Computed values

GFN1-xTB (tight binding) run on ordered Ge0.75Si0.25 in P3m1, trigonal, (0001)-plane biaxial strain: -1.2% finished: lowest optical phonon at the zone centre (negative if imaginary) = 44.06 cm⁻¹
LDA run on AlW in Cmmm, orthorhombic, using the TiW cell parameters finished: lowest optical phonon at the zone centre (negative if imaginary) = -76.57 cm⁻¹
optB88-vdW run on Li2PNbS6 in R3, rhombohedral, +1% uniaxial deformation along [1-100] (remark: doubtful) finished: hole mass (harmonic mean over directions) = 1.389 m_e
PET-OMat-S (machine-learned potential) run on HfPtSi in Pnma, orthorhombic finished: volume = 16.2 Å³ per atom [experimental value: volume = 15.91 Å³/atom (diffraction)]
r²SCAN run on WZrSi2 in Pmc21 finished: density of states within about 0.2 eV of the Fermi level = 0.536 states/eV per atom
PBE+D3(BJ) run on InAlNSb in P3m1, trigonal finished: volume = 21.7 Å³ per atom
PBEsol run on Ru2RhCo in Pmm2, orthorhombic finished: volume = 12.7 Å³ per atom
HSE03 run on CdPbO2, sheet (remark: doubtful) finished: electron affinity = 2.28 eV
PBE run on SnSi5C6 in P3m1, trigonal, -4.5% uniaxial deformation along [0001] finished: calculated smallest direct gap = 2.283 eV
TPSS run on TiSi in Cmmm, orthorhombic finished: density of states within about 0.2 eV of the Fermi level = 0.553 states/eV per atom
PBEsol run on Sc2InN3 in P-3m1, trigonal finished: hole mass (harmonic mean over directions) = 0.398 m_e
PET-OMat-S (machine-learned potential) run on In4AlN3P2 in R3m, rhombohedral (remark: without LO-TO splitting) finished: top optical phonon = 690 cm⁻¹
PET-OMat-S (machine-learned potential) run on ordered Ga0.5Al0.5P in P2/m, monoclinic finished: volume = 21.3 Å³ per atom
PBE run on Pb2NbRuO6 in P4/mmm, -1.5% biaxial strain in the (001) plane finished: density of states within about 0.2 eV of the Fermi level = 0.261 states/eV per atom, spin polarisation near the Fermi level = -47.04 %, largest spin moment on one atom = 0.834 μB, energy relative to the unstrained cell = 7.471 meV/atom, mean in-plane stress, positive in tension = -5.890 GPa
MACE-MPA-0 (machine-learned potential) run on BaSc2ZrS4 in C2/m finished: bulk modulus = 59 GPa
HSE03 run on InGaTe3, 2D sheet finished: calculated smallest direct gap = 0.651 eV
PBE run on BaFe2PbO6 in P4/mmm, -2.4% biaxial strain in the (001) plane, other dimensions held finished: net moment = 0.67 μB per atom
GFN1-xTB (tight binding) run on TiS2 in P-3m1, trigonal, (0001)-plane biaxial strain: -1.5% (remark: doubtful: it relaxed to a cell whose proportions differ from the given one's by over 8%) finished: density of states within about 0.2 eV of the Fermi level = 0.306 states/eV per atom, mean Fermi velocity = 1.039 10⁵ m/s, energy relative to the unstrained cell = 2.647 meV/atom, mean in-plane stress, positive in tension = -1.967 GPa
PBE run on Sb2AsPO10 in C2, monoclinic, -1.5% uniaxial deformation along [001] finished: lattice constant a = 6.843 Å, lattice constant b = 8.496 Å, lattice constant c = 7.081 Å, density = 4.539 g/cm³, mean distance to the nearest neighbour = 1.719 Å, shortest distance from As to its first shell of neighbours = 1.707 Å
PET-MAD-S 1.6 (machine-learned potential) run on rock-salt SnSb in Fm-3m finished: volume = 28.7 Å³ per atom [experimental value: volume = 28.79 Å³/atom (diffraction)]
PBEsol run on AlVSe4, 2D sheet finished: work function = 5.47 eV
PBEsol run on Cs2Te3 in Cmc21, orthorhombic finished: density = 5.057 g/cm³, mean distance to the nearest neighbour = 3.215 Å, lattice constant a = 8.343 Å, lattice constant b = 12.20 Å, lattice constant c = 8.373 Å, mean distance from the Te site to its first shell of neighbours = 2.848 Å
PBE run on Mg2TiGeO6 in R3, rhombohedral finished: lowest optical phonon at the zone centre (negative if imaginary) = 188.2 cm⁻¹, mean electronic relative permittivity = 4.306
PBE+D3(BJ) run on VCl2Br2 in Cm, monoclinic, under 3 GPa pressure finished: lattice constant a = 11.01 Å, lattice constant b = 7.002 Å, lattice constant c = 7.913 Å, density = 4.161 g/cm³, mean distance to the nearest neighbour = 2.323 Å, mean distance from the V site to its 7 nearest neighbours = 2.541 Å